Simulation summary

| Compound | Symmetry | System | Functional | Remark | Result | experimental value |
|---|---|---|---|---|---|---|
| Li2BaAu | R3m | - | r2SCAN+rVV10 | - | net magnetization 0.00 μ_B/atom | - |
| R-phase BFO | - | - | DFT (r2SCAN) | - | ΔE_f -1.48 eV per atom | - |
| LaNi₃B | Imma | reaction: uptake_O2 | the RPA on a reaction (on r2SCAN's orbitals, with some energies from r2SCAN) | with the correction of another form of a product | energy released by reactive uptake of O₂ in the random-phase approximation 11.43 eV per molecule | - |
| NbWB | Cmcm | - | DFT (r2SCAN) | - | V/N 12.9 Å^3/atom | - |
| Zr₆C₅ | C2/m | neutral C-site vacancy | DFT (r2SCAN) | - | E_vac (most electronegative element) 1.99 eV; total magnetic moment change ΔM upon vacancy formation 0.00 μ_B | - |
| LuBi₂O₄Cl | P4/mmm | - | r2SCAN+D4 | - | G 45 GPa; elastic modulus (E) 115 GPa | - |
| chalcopyrite silver aluminium telluride | - | - | r2SCANh | - | calculated bandgap 2.25 eV | band gap = 2.27 eV (chalcopyrite, direct) |
| Hf7Ti(CN2)4N8 | P3m1 | - | r2SCANh | - | ΔE_f -1.27 eV per atom | - |
| Tl₂₄Zn₇GeCl₄₀ | I-4m2 | - | HSEsol | - | calculated band gap with SOC 3.20 eV; D_calc 5.73 g/cm3; signed distance to the hull of all other phases (positive above) 11 meV per atom | - |
| zinc-blende ZnS | F-43m | (110) surface | DFT (r2SCAN) | - | molecular H₂ adsorption energy (DFT, r2SCAN) -0.07 eV | - |
| Pt3Ge4IrSe4 | P1 | neutral Se vacancy, Se-rich | r2SCAN+rVV10 | - | defect formation energy 1.87 eV | - |
| HfCuGeAs | P4/nmm | (112) surface | the study of adsorption in HSE06+D4 (starting from r2SCAN's structures) | - | H adsorption energy (HSE06+D4) -0.75 eV | - |
| Sb2Se2S | R-3m | - | hybrid DFT (HSE06) | - | calculated smallest direct gap 0.13 eV; calculated band gap with SOC 0.00 eV | Sb2Se2S (alloy, Pnma): band gap = 1.25 eV (nanostructure, optical absorption) |
| Ca₄NF₅ | Immm | - | r2SCAN+rVV10 | - | D_calc 3.04 g/cm3; signed distance to the hull of all other phases (positive above) 45 meV per atom; cohesion energy 5.26 eV per atom | - |
| Sc₃TiO₆ | P2₁/m | - | DFT (r2SCAN) | - | ΔE_f -3.57 eV per atom | - |
| Sm₁₆Zn₇AlSb₃₂ | I-42m | - | r2SCAN+rVV10 | - | G 35 GPa; elastic modulus (E) 90 GPa | - |
| Ba₃In₄Bi₄ | Immm | (121) surface plane | r2SCAN+rVV10 | - | surface formation energy 0.46 J/m2 | - |
| tetragonal lanthanum vanadate | - | - | hybrid DFT (HSE06) | - | net magnetization 0.00 μ_B/atom | - |
| CdAl₄Sb₄S | I-4 | (312) surface plane | HSE06, as a correction to r2SCAN+rVV10 | - | HSE06 ionization potential 5.26 eV; EA (HSE06, most stable surface) 3.41 eV | - |
| MgB7 | Imma | Na on Mg's site | r2SCAN, against HSE06's band edges | - | deepest defect energy level (above the VBM or below the CBM, whichever is closer) 0.79 eV; dopant acceptor ionization energy E_A − E_V 0.79 eV | - |
| Ba₂CuO₂Cl | R-3m | - | derived from HSE06, and from the study of self-trapping (r2SCAN, with the carrier's self-interaction removed), with any spin-orbit correction | - | calculated E_g (incl. any SOC shift) − STH level depth 2.75 eV | - |
| benitoite-type KMgP₃O₉ | - | - | DFT (r2SCAN) | - | net magnetization 0.00 μ_B/atom | - |
| Ba₂Sr₂Au₃ | I2₁3 | neutral Sr-site vacancy, Sr-rich | DFT (r2SCAN) | - | defect formation energy 1.62 eV | - |
| W₃Mo | Fm-3m | - | r2SCAN+rVV10 | - | ΔE_f 0.00 eV per atom | - |
| AgBiS2 | R-3m | - | DFT (r2SCAN) | - | electron density-of-states effective mass 0.40 m_0; valence-band DOS effective mass 1.66 m_0; r²SCAN mean hole effective mass m_h* 0.32 m_0; minimum interband spacing to the next-higher band over near-edge electron states 1.52 eV; electron effective mass in the lightest direction 0.19 m_0; effective electron mass m_n* in the direction of largest mass 1.87 m_0 | - |
| Lu₂Te₄O₁₁ | C2/c | face: (1 0 1) | a search for surface states (r2SCAN) | - | calculated surface bandgap E_g 3.77 eV | - |
| Nd4Cu2O7 | C2/m | neutral O vacancy, O-rich | DFT (r2SCAN) | - | defect formation energy 4.75 eV | - |
| Nb3S4 | P63/m | (10-10) surface | the study of adsorption in HSE06 (starting from r2SCAN's structures) | - | H adsorption energy (HSE06) -1.15 eV | - |
| BaZn₂O₃ | Immm | Zn self-interstitial | r2SCAN, against HSE06's band edges | - | deepest defect energy level (above the VBM or below the CBM, whichever is closer) 0.34 eV | - |
| ZnGa2O4 | R-3 | - | evGW0 from r2SCAN | - | E_g^dir (evGW₀) 5.25 eV | - |
| bismuthyl nitrate (BiO(NO₃)) | Aem2 | - | r2SCAN+rVV10 | - | bulk modulus K 41 GPa | - |
| TiNi₆Ge | P4/mmm | - | DFT (r2SCAN) | - | bulk modulus K 214 GPa | - |